DFT results

Hf2 N4 Ti1 Zr1 in P2/m; PBE; DOS within ~0.2 eV of EF: 0.377 states/eV per atom
As1 Ga6 P3 Sb2 in Pm; PBEsol; a: 6.990 Å; lattice constant b: 4.032 Å; lattice constant c: 9.864 Å; density: 4.957 g/cm^3; mean NN distance: 2.413 Å; conventional unit cell angle β: 90.09 °
Co1 Hf6 Ni3 Si6 in Cm, (001) in-plane biaxial strain of -1.5%; PET-OMat-S (machine-learned potential); energy difference ΔE with respect to the unstrained lattice: 6.207 meV per atom; direction-averaged in-plane stress σip (positive for tension): -4.448 GPa
Al1 P2 Sb1 in P-4m2; PBE+D3(BJ); computed Eg: 0.00 eV
O2 Si1 in Pccn; PBE; computed Eg: 5.61 eV [experiment: O2 Si1 (quartz, P3121): band gap 9.0 eV (approximate)]
N1 Na1 Sn1 in P63mc; RPBE; mean atomic volume: 19.0 A^3/atom [experiment: volume 17.44 Å³/atom (220 K, diffraction)]
Mn3 Ni3 P2 Sb1 in P-6, in the Mn3Ni3AsP2 lattice; PBE; DOS within ~0.2 eV of EF: 0.618 states/eV per atom; degree of spin polarisation around EF: -60.45 %; maximum local spin moment: 2.209 μ_B
Zn2Ga2C3 in R3m; PBE; computed Eg: 0.00 eV